Simulation summary

cubic perovskite CaF3K
functional: MACE-MPA-0+D3(BJ) (machine-learned potential)
remark: without LO-TO splitting
top zone-centre optical mode: 408 1/cm

CuIrMo2 (Pmm2)
functional: PET-OMat-S (machine-learned potential)
remark: without LO-TO splitting
top zone-centre optical mode: 238 1/cm

L12 Ga3Sc (Pm-3m)
functional: GGA-PBEsol
remark: without LO-TO splitting
top zone-centre optical mode: 257 1/cm

N4NbTi3 (Pm-3m)
functional: GGA-PBE
remark: without LO-TO splitting
top zone-centre optical mode: 553 1/cm

chalcopyrite AgInSe2 (I-42d)
functional: GGA-PBEsol
remark: without LO-TO splitting
top zone-centre optical mode: 203 1/cm
measured: highest zone-centre phonon 219 cm⁻¹ (single crystal, polarised far-infrared reflectivity at room temperature)

Na3As-type Li3P, under biaxial strain of -1% in the (0001) plane
functional: MS2
remark: without LO-TO splitting
top zone-centre optical mode: 502 1/cm

B2 RuGa (Pm-3m)
functional: GGA-PBEsol
remark: without LO-TO splitting
top zone-centre optical mode: 223 1/cm

ordered Sc0.5In0.5N (R3m)
functional: GGA-PBE
remark: without LO-TO splitting
top zone-centre optical mode: 570 1/cm

CuPt-type In0.5Al0.5P
functional: PET-OMAD-S (machine-learned potential)
remark: without LO-TO splitting
top zone-centre optical mode: 412 1/cm

AlTa (P-3m1)
functional: GGA-PBEsol
remark: without LO-TO splitting
top zone-centre optical mode: 342 1/cm

Al2As2BSb (I-4m2)
functional: PET-OMAD-S+D3(BJ) (machine-learned potential)
remark: without LO-TO splitting
top zone-centre optical mode: 566 1/cm

rock-salt MgS (Fm-3m), P = 5 GPa
functional: GGA-PBEsol
remark: without LO-TO splitting
top zone-centre optical mode: 283 1/cm
measured: MgS (Fm-3m) at ambient pressure: highest zone-centre phonon 240 cm⁻¹ (infrared spectroscopy)

D022 TiAl3 (I4/mmm), +1.6% uniaxial strain along [001]
functional: r²SCAN
remark: without LO-TO splitting
top zone-centre optical mode: 363 1/cm

Ga (Cmce), P = 10 GPa
functional: r²SCAN
remark: without LO-TO splitting
top zone-centre optical mode: 288 1/cm
measured: Ga (Cmce) at ambient pressure: highest zone-centre phonon 246 cm⁻¹ (Raman scattering)

α-Li2O, P = 10 GPa
functional: DFT-LDA
remark: without LO-TO splitting
top zone-centre optical mode: 621 1/cm
measured: Li2O (antifluorite, Fm-3m) at ambient pressure: highest zone-centre phonon 520 cm⁻¹ (powder, Raman spectroscopy)

C2HfVW (R3m)
functional: r²SCAN
remark: without LO-TO splitting
top zone-centre optical mode: 675 1/cm